DFT results

Task: estimate the DFT-PBEsol result for Sn$_{3}$Si$_{5}$ [P-43m].
Answer: calculated density 4.119 g/cm³, average nearest-neighbor distance 2.468 Å, a-axis length 5.850 Å, average nearest-neighbor distance around Sn (CN = 4) 2.580 Å and average nearest-neighbor distance around Si (CN = 4) 2.508 Å

As measured, NbGa3 (I4/mmm) has a = 3.803 Å.
Q: What does DFT-PBEsol give for NbGa$_{3}$ [I4/mmm]?
A: The calculated density is 8.119 g/cm³, the average nearest-neighbor distance is 2.668 Å, the a-axis length is 3.774 Å, the lattice parameter c is 8.677 Å and the mean Ga-site bond distance (CN = 12) is 2.806 Å.

When KMgAs (P4/nmm) is measured, a = 4.546, c = 7.716 Å.
Task: estimate the DFT-PBEsol result for KMgAs [P4/nmm].
Answer: calculated density 2.899 g/cm³, average nearest-neighbor distance 2.956 Å, a-axis length 4.528 Å, lattice parameter c 7.728 Å and mean K-site bond distance (CN = 13) 3.622 Å

Q: What does DFT-PBEsol give for RuOs3Si4 [Im-3m]?
A: The calculated density is 12.91 g/cm³, the average nearest-neighbor distance is 2.539 Å, the a-axis length is 5.864 Å, the average nearest-neighbor distance around Os (CN = 8) is 2.539 Å and the average nearest-neighbor distance around Ru (CN = 8) is 2.539 Å.

As measured, Ca2NCl (R-3m) has a = 3.666, c = 19.711 Å.
Task: estimate the DFT-PBEsol result for calcium nitride chloride [R-3m].
Answer: calculated density 2.916 g/cm³, average nearest-neighbor distance 2.543 Å, a-axis length 3.614 Å, lattice parameter c 19.58 Å and mean Ca-site bond distance (CN = 3) 2.417 Å

Task: estimate the DFT (r2SCAN) result for PtNiSi$_{4}$ [R-3m].
Answer: calculated density 6.946 g/cm³, average nearest-neighbor distance 2.364 Å, a-axis length 3.953 Å, lattice parameter c 19.41 Å and mean Pt-site bond distance (CN = 8) 2.475 Å

As measured, LiCl (Fm-3m) has a density of 2.07 g/cm³ (rock-salt) and a = 5.14 Å (298 K).
Task: estimate the DFT (r2SCAN) result for rock-salt lithium chloride [Fm-3m].
Answer: calculated density 2.134 g/cm³, average nearest-neighbor distance 2.546 Å, a-axis length 5.091 Å and mean Li-site bond distance (CN = 6) 2.546 Å

Q: What does DFT-PBEsol give for NaCl-type yttrium monoselenide (-1% isotropic strain within the (001) plane)?
A: The calculated density is 6.170 g/cm³, the average nearest-neighbor distance is 2.816 Å, the distance from selenium to the closest atom in its first coordination shell is 2.816 Å, the largest Se–ligand distance in the first coordination shell is 2.849 Å and the (001) out-of-plane strain is 0.145 %.